Computed values

Compound & Space group & Method & Result & lab value \\
\hline
Y3Sc2Al3O12 & Ia-3d, cubic & BLYP & lattice constant a 12.524 Å & a = 12.271 Å (diffraction) \\
KYbSiS4 & P2_1, monoclinic & optB88-vdW & lattice constant a 6.437 Å; lattice constant b 6.549 Å; lattice constant c 8.488 Å; cell angle β 108.01 degrees & a = 6.316, b = 6.557, c = 8.571 Å (single crystal, 298 K, single-crystal X-ray diffraction, on the paper's own axes) \\
Magnéli phase V5O9 & P-1, triclinic & vdW-DF2 & lattice constant a 5.603 Å; lattice constant b 7.141 Å; lattice constant c 8.550 Å; cell angle α 69.55 degrees; cell angle β 75.14 degrees; cell angle γ 70.96 degrees & a = 5.47 Å (four-circle X-ray diffraction, on the paper's own axes) \\
D022 VPt3 & I4/mmm & optB88-vdW & lattice constant a 3.892 Å; lattice constant c 7.936 Å & a = 3.846, c = 7.796 Å \\
Cs2In2(Te4O10)(TeO3)2 & P-1, triclinic & PBEsol & lattice constant a 5.807 Å; lattice constant b 7.794 Å; lattice constant c 11.180 Å; cell angle α 78.61 degrees; cell angle β 89.70 degrees; cell angle γ 70.84 degrees & - \\
Ti2Ga & P6_3/mmc, hexagonal & r2SCAN+D3 & lattice constant a 4.489 Å; lattice constant c 5.420 Å & a = 4.51, c = 5.5 Å (Ni2In type, approximate composition, X-ray diffraction) \\
Ba5Ta4O15 & P-3m1 & PBEsol & lattice constant a 5.765 Å; lattice constant c 11.770 Å & a = 5.776, c = 11.82 Å (5H) \\
alpha-Cd3As2 & I4_1/acd, tetragonal & vdW-DF3-opt2 & lattice constant a 12.722 Å; lattice constant c 25.671 Å & a = 12.67, c = 25.48 Å (α, body-centered tetragonal, single crystal, X-ray Weissenberg photographs) \\
PbF2 & Fm-3m & PBE+D3 & lattice constant a 5.963 Å & a = 5.93 Å (CaF2 type (C1), phase stable above 200 C) \\
NiSO4 & Cmcm, orthorhombic & LDA & lattice constant a 5.091 Å; lattice constant b 7.711 Å; lattice constant c 6.107 Å & a = 5.155, b = 7.842, c = 6.338 Å (diffraction, on the paper's own axes) \\
OsGe2 & C2/m & B3LYP & lattice constant a 9.098 Å; lattice constant b 3.158 Å; lattice constant c 7.816 Å; cell angle β 119.31 degrees & - \\
alpha-WCl6 & - & optB86b-vdW & lattice constant a 6.063 Å; lattice constant c 16.663 Å & a = 6.1, c = 16.71 Å (α) \\
CoGa2O4 & Imma & revTPSS & lattice constant a 5.793 Å; lattice constant b 5.982 Å; lattice constant c 8.410 Å & - \\
rock-salt HfC & - & r2SCAN0 & lattice constant a 4.639 Å & a = 4.635 Å \\
wurtzstannite Cu2CdGeS4 & - & r²SCAN & lattice constant a 7.695 Å; lattice constant c 6.291 Å & a = 7.692, b = 6.555, c = 6.299 Å (diffraction, on the paper's own axes) \\
cadmium thiogallate (CdGa2S4) & - & vdW-DF-cx & lattice constant a 5.523 Å; lattice constant c 10.179 Å & a = 5.577, c = 10.08 Å (defect chalcopyrite, 298 K) \\
UAl3 & Pm-3m, cubic & RPBE & lattice constant a 4.303 Å & a = 4.253 Å (diffraction) \\
Na2Te & Fm-3m, cubic & r²SCAN & lattice constant a 7.291 Å & a = 7.329 Å (antifluorite) \\
RhSb3 & Im-3 & HSE06 & lattice constant a 9.250 Å & a = 9.232 Å (skutterudite, 298 K) \\
Cs2AgSbCl6 double perovskite & Fm-3m, cubic & BLYP & lattice constant a 11.101 Å & a = 10.701 Å (powder X-ray diffraction) \\
rock-salt NiO & - & vdW-DF2 & lattice constant a 4.303 Å & a = 4.18 Å (NaCl type, phase in directionally solidified NiO-Gd2O3 eutectic, X-ray diffraction) \\
GdB6 & Pm-3m, cubic & RPBE & lattice constant a 4.142 Å & a = 4.13 Å (CaB6 type (D21)) \\
HfAu2 & I4/mmm, tetragonal & r²SCAN & lattice constant a 3.552 Å; lattice constant c 8.719 Å & a = 3.52 Å (MoSi2 type) \\
LiN3 & C2/m, monoclinic & BEEF-vdW & lattice constant a 5.741 Å; lattice constant b 3.363 Å; lattice constant c 5.068 Å; cell angle β 109.11 degrees & a = 5.627, b = 3.319, c = 4.979 Å (on the paper's own axes) \\
α-MnMoO4 & - & vdW-DF3-opt2 & lattice constant a 10.425 Å; lattice constant b 9.422 Å; lattice constant c 7.122 Å; cell angle β 107.06 degrees & a = 10.469, b = 9.516, c = 7.143 Å (single crystal, single-crystal X-ray diffraction, on the paper's own axes) \\
L12 TaRh3 & Pm-3m & r2SCAN+D4 & lattice constant a 3.854 Å & a = 3.86 Å (L1_2) \\
Na2WO4 & Fd-3m, cubic & optB88-vdW & lattice constant a 9.132 Å & a = 9.13 Å (spinel, 298 K) \\
Th7Rh3 & P6_3mc, hexagonal & revTPSS & lattice constant a 9.938 Å; lattice constant c 6.213 Å & a = 10.031, c = 6.287 Å (D102) \\
Rb3Ti3O(PO4)3(P2O7) & Pca2_1, orthorhombic & BLYP & lattice constant a 18.790 Å; lattice constant b 6.418 Å; lattice constant c 15.163 Å & a = 18.297, b = 6.304, c = 14.794 Å (orthorhombic, single crystal, 296.15 K, single-crystal XRD, on the paper's own axes) \\
Ba5(BO3)3F & Pnma, orthorhombic & BLYP & lattice constant a 7.826 Å; lattice constant b 15.352 Å; lattice constant c 10.452 Å & a = 7.608, b = 14.83, c = 10.287 Å (293 K, diffraction, on the paper's own axes) \\
HfAu & P4/nmm, tetragonal & SCAN & lattice constant a 3.469 Å; lattice constant c 6.229 Å & a = 3.46 Å (TiCu type (B11)) \\
Pb2Nb2O3(SeO3)4 & C2/c, monoclinic & BLYP & lattice constant a 27.340 Å; lattice constant b 7.344 Å; lattice constant c 7.972 Å; cell angle β 94.23 degrees & - \\